Ga2InAuAs2Te2 in P-4m2 was studied in DFT (r2SCAN), where its bulk elastic modulus equals 57 GPa.
Sn2Cs2S3 in P6_3/mmc was studied in r²SCAN+rVV10, where its density equals 3.79 g/cm³, its signed distance to the hull of all other phases (positive above) equals 58 meV atom⁻¹ and its crystal binding energy relative to isolated atoms equals 3.47 eV atom⁻¹.
BeCu4 in C2/m was studied in DFT (r2SCAN), where its average volume per atom equals 11 A^3/atom.
Within DFT (PBEsol), the (105) surface of AcRu2Ge2 in I4/mmm is found to have a surface energy γ of 1.5 J m⁻².
Within DFT (r2SCAN), ZnHgSi2As4 in I-4 is found to have an average volume per atom of 23 A^3/atom.
copper tantalum nitride (CuTaN2) in I-42d was studied in HSE06+D3, where its average volume per atom equals 12 A^3/atom. When CuTaN2 (R-3m) is measured, the volume is 12.38 Å³/atom (293 K, diffraction).
berndtite (tin(IV) sulfide) in P-3m1 was studied in r²SCAN+rVV10, where its average volume per atom equals 23 A^3/atom.
Within DFT (r2SCAN), OsBa2O6 in C2/m is found to have an average volume per atom of 16 A^3/atom.
GaPt2Sb in Pmmn was studied in DFT (r2SCAN), where its bulk elastic modulus equals 147 GPa.
Within DFT (r2SCAN), Zr6CO2 in P-31m is found to have a total magnetic moment per atom of 0.0 μB/atom.
the (1 1 0) Cu3AsS4 surface in Pmn2_1 was studied in DFT (r2SCAN), where its IP equals 5.0 eV.
The (001) surface of LiCaB9 in C2/m was studied in DFT (r2SCAN), where its surface energy γ equals 2.0 J m⁻².
Hf4Te23 in C2/m was studied in r²SCAN+D4, where its enthalpy of formation equals -0.4 eV atom⁻¹.
BePt in P2_13 was studied in hybrid DFT (HSE06), where its calculated band-gap energy equals 0.0 eV.
SnCdNa2S4 in I-4 was studied in r²SCAN+rVV10, where its enthalpy of formation equals -0.9 eV atom⁻¹.
Within DFT (r2SCAN), the (110) surface of MgBeTe2 in I-42d is found to have a surface energy γ of 0.4 J m⁻².
Within DFT (r2SCAN), NaB3N in P-3m1 is found to have an average volume per atom of 9 A^3/atom.
Hf2Sc2Bi2N3 in P-3m1 was studied in DFT (r2SCAN), where its total magnetic moment per atom equals 0.0 μB/atom.
Hf2ZnSrO6 in P-1 was studied in DFT (r2SCAN), where its density equals 7.42 g/cm³ and its crystal binding energy relative to isolated atoms equals 6.51 eV atom⁻¹.
Within hybrid DFT (HSE06), rhenium(III) bromide (ReBr3) in R-3m is found to have a calculated direct band gap of 1.48 eV and a calculated electronic band gap Eg with SOC included of 1.45 eV.
Within the study of doping limits (r²SCAN+rVV10, against HSE06's band edges), MgYKGe2Se6 in P312 is found to have a p-type doping limit above the VBM of 1.17 eV.
Within DFT (r2SCAN), Mo2Ti6N9 in Imm2 is found to have a density of 5.93 g/cm³, a crystal binding energy relative to isolated atoms of 6.36 eV atom⁻¹ and a DOS(EF) of 0.334 per eV per atom.
Within r²SCAN+rVV10, SrSnSe2 in Fd-3m is found to have a total magnetic moment per atom of 0.0 μB/atom.
GaPtLu2 in Fm-3m was studied in DFT (r2SCAN), where its bulk elastic modulus equals 106 GPa.
Within r²SCAN+rVV10, CdSiTe3 in I-42d is found to have an average volume per atom of 33 A^3/atom.
ZnMgAgF5 in C2/c was studied in DFT (r2SCAN), where its calculated band-gap energy equals 2.6 eV.
the (0 2 1) ThCuCsSe3 surface in Cmcm was studied in DFT (r2SCAN), where its surface energy γ equals 0.4 J m⁻².
Within DFT (r2SCAN), BeMgS2 in Pna2_1 is found to have an average volume per atom of 18 A^3/atom.
Within DFT (r2SCAN), Cr7Se12 in C2/m is found to have an enthalpy of formation of -0.7 eV atom⁻¹.
Within DFT (r2SCAN), the (131) surface of MgPd4 in Cmmm is found to have a workfunction of 4.6 eV.
Within DFT (r2SCAN), the (10-12) AcGe3 surface in P6_3/mmc is found to have a workfunction of 3.4 eV.
Co2Nd2BaSi2 in I4/mmm was studied in r²SCAN+rVV10, where its enthalpy of formation equals -0.5 eV atom⁻¹.